First-principles data

- Ti4AuInC2 [P-6m2], (11-20) surface, 6.1 Å film: DFT-PBEsol electron work function 3.56 eV
- CoCs2FSSe [P3m1]: r2SCAN+rVV10 (remark: doubtful) hole effective mass (harmonic mean over directions) 3.991 mₑ
- CuAsO2 [C2]: DFT-r2SCAN unit-cell edge length a 8.580 Å, unit-cell edge length b 4.775 Å, c-axis length 6.150 Å, calculated density 4.817 g cm⁻³, mean nearest-neighbor separation 1.819 Å, conventional-cell β 111.1 deg
- HfIn2O5(001) surface [Cmcm], 5.4-Å-thick slab: r2SCAN+D3(BJ) specific surface energy 1.45 J m⁻²
- B2 CoGa [Pm-3m], Pb substituting for Ga, 1 in 16: DFT-PBEsol unit-cell edge length a 2.867 Å, avg. dopant–NN distance (8 neighbors) 2.559 Å, volume change per atom 2.916 %
- Rh4Sc(110) surface [I4/m], 12.9-Å-thick slab: SCAN+rVV10 electronic density of states near the Fermi level (within about 0.2 eV) 1.181 states/eV per atom
- AlN2Sc [P4mm], neutral Al-site vacancy (site 1 of 3), cell size N_atoms = 48: BEEF-vdW (remark: doubtful: the moment doesn't fit the electron count, so bands are partly filled on this k-mesh) net magnetic moment of the simulation cell (spin only) 1.122 μ_B, maximum site-projected spin moment 0.123 μ_B
- AgOSeY [R-3m]: SevenNet-l3i5 (machine-learned potential) cell volume per atom 19.1 Å³ per atom
- CuIrZr [Cmcm]: DFT-HSE06 computed E_gap 0.00 eV
- MgCd5S2Se4 [Cm]: DFT-PBEsol cell volume per atom 26.6 Å³ per atom
- UIrSi3 [I4mm], neutral Si-on-Ir antisite, 25-atom cell, from the pure elements: DFT-HSE06 (remark: doubtful: it includes the strain energy of another functional's geometry) formation energy E_f 5.17 eV
- MnNiN2 [I-42d], (110) surface, 7.5 Å film: DFT-r2SCAN mean nearest-neighbor separation 1.761 Å, z_max − z_min of the slab's atomic positions 6.309 Å, minimum atomic pair distance r_min 1.634 Å
- strontium orthosilicate(110) surface [P21/m], 7.7-Å-thick slab: DFT-HSE06 computed E_gap 3.77 eV
- MoPt2S5Te [Cm]: DFT-HSE06 computed E_gap 0.82 eV
- AgIn6Au5Sn3 [P1]: DFT-PBEsol electronic density of states near the Fermi level (within about 0.4 eV) 0.347 states/eV per atom
- CuIr3Zn4 [I4/mmm], substitutional Li on the Zn site, Li doping level: 25%: SOGGA electronic density of states near the Fermi level (within about 0.4 eV) 0.592 states/eV per atom
- N2NbTa(10-10) surface [P-62m], 5.9-Å-thick slab: DFT-HSE06 computed E_gap 0.00 eV
- vacancy-ordered double perovskite cesium tellurium chloride [Fm-3m]: LC-ωPBE cell volume per atom 33.4 Å³ per atom; vs experiment: volume 31.65 Å³/atom (diffraction)
- CCr5Ge3 [P63/mcm]: MACE-MPA-0 (machine-learned potential) elastic stiffness constant C44 96.11 GPa, Poisson's ratio ν_H in the Hill approximation 0.260
- LaYSc2O6 [Pmn21], (010) surface, 11.5 Å film: HISS+SOC ionisation energy 7.02 eV
- cobalt aluminide(001) surface [P213], 6.8-Å-thick slab: DFT (LDA) electronic density of states near the Fermi level (within about 0.2 eV) 1.070 states/eV per atom, spin polarisation in the vicinity of the Fermi level -50.01 %, maximum site-projected spin moment 0.782 μ_B
- MgPdCuO4 [Imma], Zn substituting for Cu, 1 in 4: DFT-HSE06 (remark: doubtful) computed widest gap in the density of states around E_F 1.794 eV, computed HOMO-LUMO gap 1.794 eV, net magnetic moment of the simulation cell (spin only) 1 μ_B, maximum site-projected spin moment 0.743 μ_B
- Sn2S3Te, Sb substituting for S (site 2 of 3) in a sheet, 1 in 18: DFT-r2SCAN computed widest gap in the density of states around E_F 0.263 eV, computed HOMO-LUMO gap 0.000 eV
- C2N2TaTi3 [R-3m]: DFT-r2SCAN electronic density of states near the Fermi level (within about 0.4 eV) 0.360 states/eV per atom